Computed values

PbBrCl (space group R-3m)
functional: r2SCAN+rVV10
mean atomic volume: 32.8 Å³ per atom

Sb5Se8 (space group F-43m)
functional: r2SCAN+rVV10
shear modulus μ: 4.1 GPa
Young's modulus of elasticity: 11.7 GPa
Poisson's ratio σ: 0.44
density ρ: 5.10 g cm⁻³
incompressibility K: 32.1 GPa
AU: 0.01

Ru5Pt4 (space group I4/mmm)
functional: r2SCAN
elastic constant C11: 531 GPa
elastic constant C12: 170 GPa
elastic constant C13: 209 GPa
elastic constant C33: 494 GPa
elastic constant C44: 197 GPa
elastic constant C66: 142 GPa

CrV6Si (space group Pm-3)
functional: r2SCAN
shear modulus μ: 103 GPa
Young's modulus of elasticity: 261 GPa
Poisson's ratio σ: 0.27
density ρ: 6.20 g cm⁻³
incompressibility K: 186 GPa
AU: 0.05

MnIO2 (space group R-3m)
functional: r2SCAN+U
unsigned quadrupole coupling constant (QCC) of I: 2067 MHz
I NQR frequency ν_NQR (highest line): 620 MHz
principal EFG component Vzz at the O site: 5.81 ×10²¹ V/m²
quadrupole asymmetry parameter for oxygen: 0.00
unsigned quadrupole coupling constant (QCC) of O: 3.60 MHz
O NQR frequency ν_NQR (highest line): 1.08 MHz

LiThNSe (space group R-3m)
functional: r2SCAN + SOC
spin-splitting energy ΔE (VB): 0.00 meV
valence-band spin-splitting coefficient α: 0.00 eV Å
magnitude of the conduction-band spin splitting: 0.00 meV
CB spin-splitting coefficient α: 0.00 eV Å

rocksalt CaTe (space group Fm-3m)
functional: GW (G0W0@r2SCAN)
calculated direct band gap: 4.37 eV
Z(VBM): 0.79
QP renormalization factor Z_CBM: 0.80
calculated band gap with SOC: 2.91 eV
calculated minimum direct band gap with spin-orbit coupling: 4.14 eV
experiment: optical gap = 4.1 eV

CeBa3Te7 (space group Imm2)
functional: r2SCAN+rVV10
dNN(Te–Te): 2.75 angstrom
Ce–Te nearest-neighbor distance: 3.13 angstrom
Ba–Te nearest-neighbor distance: 3.49 angstrom

RhSi3P3 (space group P21)
functional: r2SCAN
average electron effective mass: 0.60 m_e

V3FeZn2O8 (space group R-3m)
functional: r2SCAN+U
local magnetic moment on Fe: -3.96 μ_B
local magnetic moment on V: 1.53 μ_B

La2O4 (space group C2/m)
functional: r2SCAN
elastic constant C46: 11.3 GPa

SnRh5Mg2B2 (space group P4/mbm)
functional: r2SCAN
mean Bader effective charge QB of Mg: 1.64 e
mean Bader effective charge QB of Rh: -0.76 e
mean Bader effective charge QB of Sn: 0.57 e
mean Bader effective charge QB of B: -0.03 e

UMnK2Te4 (space group P2/m)
functional: r2SCAN+rVV10
mean atomic volume: 33.7 Å³ per atom

AgRh2La2 (space group Immm)
functional: r2SCAN
Drude plasma frequency: 3.66 eV
vF,rms: 4.33 ×10⁵ m/s
product of electrical resistivity ρ and carrier mean free path λ: 17.1 ×10⁻¹⁶ Ω m²
minimum unscreened plasma frequency: 3.32 eV
maximum plasma frequency: 3.87 eV
ρλ product along the best axis: 15.1 ×10⁻¹⁶ Ω m²

ZnSnF4 (space group P1)
functional: r2SCAN
energy above the hull (EAH): 35 meV atom⁻¹
cohesive energy (E_coh): 3.84 eV/atom
density ρ: 4.94 g cm⁻³
formation enthalpy with spin-orbit coupling: -2.458 eV/atom

SnNi2Y2 (space group Immm)
functional: r2SCAN
intensity reflection coefficient at 450 nm: 47 %
intensity reflection coefficient at 550 nm: 54 %
intensity reflection coefficient at 633 nm: 53 %
intensity reflection coefficient at 650 nm: 53 %

AuLaCaSi3 (space group Fmmm)
functional: r2SCAN
enthalpy of formation: -0.76 eV/atom

alpha-MoHg2O4
functional: r2SCAN+rVV10
pressure coefficient of the band gap dE_g/dP: -98.6 meV/GPa
calculated slope of Eg versus the natural logarithm of volume: 5.21 eV
calculated volume deformation potential of the minimum direct band gap: 5.87 eV
incompressibility K: 52.8 GPa

CsGaSe2O6 (space group C2/m)
functional: r2SCAN
Se–O nearest-neighbor distance: 1.70 angstrom
Ga–O nearest-neighbor distance: 1.95 angstrom
Cs–O nearest-neighbor distance: 3.06 angstrom

ScO (space group Pmmn)
functional: HSE06
calculated Eg: 0.00 eV

AmFr2Te3O12 (space group R-3m)
functional: r2SCAN
n(Te 5p) per atom summed over filled states: 1.3
centre of gravity of the occupied Te 5p states with respect to the top of the valence band: -6.40 eV
n(O 2p) per atom summed over filled states: 5.0
centre of gravity of the occupied O 2p states with respect to the top of the valence band: -3.07 eV

C6H5Cu2N5 (space group P21/c)
functional: r2SCAN+rVV10
n(H 1s) per atom summed over filled states: 0.5
centre of gravity of the occupied H 1s states with respect to the top of the valence band: -7.58 eV

SrCaPt2Zn (space group Imm2)
functional: r2SCAN
enthalpy of formation: -0.88 eV/atom

Cu4Bi4Se9 (space group Pnma)
functional: r2SCAN
mean Bader effective charge QB of Bi: 1.10 e
mean Bader effective charge QB of Cu: 0.41 e
mean Bader effective charge QB of Se: -0.67 e

Bi2La6AsTe3 (space group C2/m)
functional: r2SCAN+rVV10
Bader volume averaged over La sites: 24.7 Å³
Bader volume averaged over Bi sites: 45.0 Å³
Bader volume averaged over As sites: 37.5 Å³
Bader volume averaged over Te sites: 43.8 Å³

Rh9CrSc2 (space group P4/mmm)
functional: r2SCAN
Sc 3d partial density of states at the Fermi level per eV per Sc atom: 0.34
Cr 3d partial density of states at the Fermi level per eV per Cr atom: 0.97
Rh 4d partial density of states at the Fermi level per eV per Rh atom: 0.82

KMgPO4·6H2O (space group Pmn21)
functional: r2SCAN+rVV10
enthalpy of formation: -1.56 eV/atom
experiment: formation enthalpy = -3724.3 kJ/mol for KMgPO4(H2O)6, or -1.544 eV/atom (298 K)

GaPSe3S (space group P1)
functional: r2SCAN+rVV10 shifted to the HSE06 gap
long-wavelength refractive index: 2.55
optical permittivity ε_opt: 6.49
refractive index at a wavelength of 589 nm: 2.72
long-wavelength Δn: 0.092
birefringence at 589 nm: 0.095
direct absorption edge (α = 1 μm⁻¹): 3.17 eV

SnLa3O (space group Pm-3m)
functional: r2SCAN+rVV10
elastic constant C11: 138 GPa
elastic constant C12: 47.3 GPa
elastic constant C44: 34.7 GPa

CeZnGeO (space group P4/nmm)
functional: r2SCAN
resistivity × MFP, worst axis: 433 ×10⁻¹⁶ Ω m²

HfSc (space group Pmmn)
functional: r2SCAN
σ_abs/V for a small spherical nanoparticle in water at λ = 400–700 nm: 13 μm²/μm³
σ_abs/V for a small spherical nanoparticle in water at λ = 700–1350 nm: 6.0 μm²/μm³

Sn2Pt3Ca (space group P6/mmm)
functional: r2SCAN
Pt–Sn nearest-neighbor distance: 2.71 angstrom
Ca–Sn nearest-neighbor distance: 3.33 angstrom